Computed values

| Crystal | Space group | System | experimental value | Functional | Cell volume per atom [Å³ per atom] |
|---|---|---|---|---|---|
| InAl2N3 | P-3m1 | under 3 GPa | - | WC | 10 |
| Mg3BN3 | P4/mmm | - | Mg3BN3 (P63/mmc): volume 12.46 Å³/atom (diffraction) | DFT-r2SCAN | 11 |
| InAsO4 | Cmmm | - | - | DFT-PBEsol | 11 |
| SiRu2O6 | P-31m | - | - | DFT-r2SCAN | 9 |
| Ba2TlTaO6 | Fm-3m | - | - | r2SCANh | 15 |
| α-Bi2O3 | P21/c | at 10 GPa | Bi2O3 (P21/c) at ambient pressure: volume 16.47 Å³/atom (diffraction) | DFT-r2SCAN | 15 |
| AgPN2 | I-42d | - | - | vdW-DF3-opt1 | 11 |
| La3Sb2Se | P-3m1 | - | - | PET-OMat-S (machine-learned potential) | 33 |
| ZrSiC2 | P3m1 | under 2.5 GPa | - | DFT (LDA) | 13 |
| In2BiSe | R-3m | - | - | PET-MAD-S 1.6 (machine-learned potential) | 28 |
| V5Cr | P4/mmm | - | - | r2SCAN+rVV10 | 13 |
| CsNa2SbSeS3 | Cm | - | - | DFT-PBEsol | 30 |
| HfZr2C3 | P3m1 | -0.8% biaxial strain in the (0001) plane | - | SevenNet-l3i5 (machine-learned potential) | 16 |
| ordered Ta0.5Nb0.5V2 | F-43m | - | - | OFR2 | 15 |
| ZrPbO4 | I-4m2 | - | - | DFT-PBEsol | 15 |
| Ti4PtAg | P4/mmm | - | - | MACE-MPA-0 (machine-learned potential) | 17 |
| Fr2RbK3H6 | Cm | - | - | PET-MAD-S 1.6 (machine-learned potential) | 27 |
| ZnTiTa | P4/nmm | - | - | DFT-r2SCAN | 16 |
| Ti4RuPd | P4/mmm | - | - | DFT-r2SCAN | 15 |
| Ca2BN2Br | R-3m | - | - | DFT (LDA) | 17 |
| HfIrCu | Cmcm | - | - | DFT-HSE06 | 16 |
| GaGeO3 | P-31m | - | - | PET-OMat-S (machine-learned potential) | 13 |
| LaGa6 | P4/mmm | - | - | optPBE-vdW | 21 |
| β-TeO3 | - | +0.8% strain applied along the [0001] axis | unstrained TeO3 (R-3c): volume 11.27 Å³/atom (diffraction) | DFT-PBEsol | 12 |